Calculated properties

Crystal; Symmetry; System; Functional; Remark; Result; expt.
orthorhombic TeO2; Aea2, No. 41; -; rVV10; -; mean atomic volume 14.7 A^3/atom; TeO2 (P41212): volume = 14.70 Å³/atom (diffraction)
rock-salt CaO; Fm-3m; -1.6% uniaxial strain along [110]; DFT-r2SCAN; -; "calculated density 3.410 g cm⁻³; average nearest-neighbor distance 2.383 Å; shortest Ca nearest-neighbour distance 2.383 Å; longest Ca bond length in the first coordination shell 2.405 Å; average lateral strain 0.354 %"; unstrained CaO (lime, cubic, Fm-3m): density = 3.32 g/cm³
rhombohedral TaBiBa2O6; -; -; r²SCAN+D3(BJ)-ATM; -; calculated VBM–CBM gap 2.89 eV; TaBiBa2O6 (R-3): band gap = 3.2 eV (film, 40 nm, optical absorption)
SrBePH; P3m1; -; DFT-PBEsol; -; lowest Γ-point phonon frequency excluding acoustic modes (imaginary reported as negative) 195.2 cm⁻¹; -
monoclinic AlIn3Sb2Te6; C2/m, No. 12; -; DFT-HSE06; -; mean atomic volume 31.3 A^3/atom; -
Hf2RhZn; Fm-3m; -; DFT-PBEsol; without LO-TO splitting; top zone-centre optical mode 171 cm⁻¹; -
cubic ZnN; F-43m, No. 216; keeping the CoN lattice; DFT-HSE06; -; "DOS within ~0.2 eV of E_F 0.497 states/eV per atom; mean carrier speed at the Fermi energy 6.597 10⁵ m/s"; -
monoclinic Pb2GeSiO8; C2/m, No. 12; -; DFT-r2SCAN; -; formation energy from the elements -1.49 eV/atom; -
rhombohedral In5N2PAs2; R3m, No. 160; -; DFT-PBEsol; -; formation energy from the elements 0.08 eV/atom; -
tetragonal VNbY2O8; I-4, No. 82; -; DFT-r2SCAN; -; highest Gamma-point phonon wavenumber of the calculated cell 823.3 cm⁻¹; -
rhombohedral NbTa3S8; R-3m, No. 166; keeping the Ta3NbSe8 lattice; r²SCAN+D3(BJ); -; "average nearest-neighbor distance 2.490 Å; mean distance between the sulfur site and the 3 closest atoms 2.494 Å"; -
trigonal Au2Cu2Mo; P-3m1, No. 164; -; OFR2; -; mean atomic volume 14.9 A^3/atom; -
triclinic CuSc3O6; P-1, No. 2; (010) in-plane biaxial strain of +3%, no out-of-plane cell relaxation; r²SCAN+D3(BJ)-ATM; -; calculated minimum direct band gap 1.039 eV; -
monoclinic La3Cs3TeS5; Cm, No. 8; -; DFT-r2SCAN; -; "calculated density 4.404 g cm⁻³; average nearest-neighbor distance 3.096 Å; lattice parameter a 7.601 Å; cell parameter along the b axis 13.15 Å; c-axis lattice parameter 8.710 Å; interaxial angle β in the conventional cell 107.1 deg"; -
Ba3GeSn2O9; P-3m1; on the lattice of Ba3PbSn2O9; optB86b-vdW; -; DOS within ~0.4 eV of E_F 0.321 states/eV per atom; -
post-perovskite MgGeO3; -; under uniaxial strain of +0.75% in the [010] direction; DFT-PBEsol; -; low-frequency dielectric constant 21.4; unstrained MgGeO3 (Pbca): static permittivity = 6.8 (polycrystal, microwave dielectric measurement)